BaIrGa3 (space group P-1) by r2SCAN meta-GGA → volume 24.1 Å3/atom
LaCrReO6 (space group P-31c) by r²SCAN+U → volume 13.2 Å3/atom
Nb2Fe5SiB2 (space group P4/mbm) by r2SCAN meta-GGA → volume 10.5 Å3/atom
V4AlSnC2 (space group P-6m2) by r2SCAN meta-GGA → volume 12.6 Å3/atom
FePd3As2 (space group C2/m) by r2SCAN meta-GGA → volume 15.4 Å3/atom
LaHfFe10 (space group Pmmm) by r2SCAN meta-GGA → volume 14.7 Å3/atom
BaCa3Zn (space group P21/m) by r2SCAN meta-GGA → volume 42.4 Å3/atom
Ca3AuIn2 (space group P4/mmm) by r2SCAN meta-GGA → volume 26.6 Å3/atom
Nb2VRh (space group Ama2) by r2SCAN meta-GGA → volume 15.9 Å3/atom
Rb2CoFeS4 (space group Fddd) by r²SCAN+rVV10 → volume 25.5 Å3/atom
BaInBrCl2 (space group P21/m) by r²SCAN+rVV10 → volume 33.4 Å3/atom
C12H8Cl2N2Pb (space group C2/c) by r²SCAN+rVV10 → volume 12.4 Å3/atom
FePt2Cu (space group Pmmm) by r2SCAN meta-GGA → volume 13.7 Å3/atom
La2MgRh4P3 (space group P-4m2) by r2SCAN meta-GGA → volume 17.4 Å3/atom
La2Mg15Ag2 (space group R-3m) by r2SCAN meta-GGA → volume 23.8 Å3/atom
TaNiRhZn (space group F-43m) by r2SCAN meta-GGA → volume 13.9 Å3/atom
MnZr2S4 (space group Cm) by r2SCAN meta-GGA → volume 20.9 Å3/atom
FrUF6 (space group R-3) by r²SCAN+U → volume 20.2 Å3/atom
MoNi4Pd2 (space group P1) by r2SCAN meta-GGA → volume 12.4 Å3/atom
Fr2TlPdF6 (space group Fm-3m) by r2SCAN meta-GGA → volume 20.4 Å3/atom
BaBe2SnCl8 (space group R-3) by r²SCAN+rVV10 → volume 23.8 Å3/atom
Sr2ZnMnO2S2 (space group P3m1) by r2SCAN meta-GGA → volume 19.5 Å3/atom
ordered Hf0.5Ti0.5Ni2Al (space group P4/mmm) by r2SCAN meta-GGA → volume 13.2 Å3/atom
scandium monoselenide (space group Cmcm) by r²SCAN+rVV10 → volume 22.4 Å3/atom; vs lab value: ScSe (Fm-3m): volume = 20.09 Å³/atom (diffraction)
BaSr3Ga (space group C2/m) by r2SCAN meta-GGA → volume 46.1 Å3/atom
IrInH6 (space group C2) by r²SCAN+rVV10 → volume 10.2 Å3/atom
Y2C2Te (space group C2/c) by r2SCAN meta-GGA → volume 20.2 Å3/atom
V3WTe7Se (space group R3m) by r²SCAN+rVV10 → volume 25.2 Å3/atom
Tl5Te3 (space group I4/mcm) by r²SCAN+rVV10 → volume 31.7 Å3/atom; vs lab value: volume = 31.44 Å³/atom (diffraction)
CaMg5Pt2 (space group Immm) by r2SCAN meta-GGA → volume 21.6 Å3/atom
ScNi2Si (space group P63/mmc) by r2SCAN meta-GGA → volume 13.6 Å3/atom
C14 TmOs2 by r2SCAN meta-GGA → volume 17.4 Å3/atom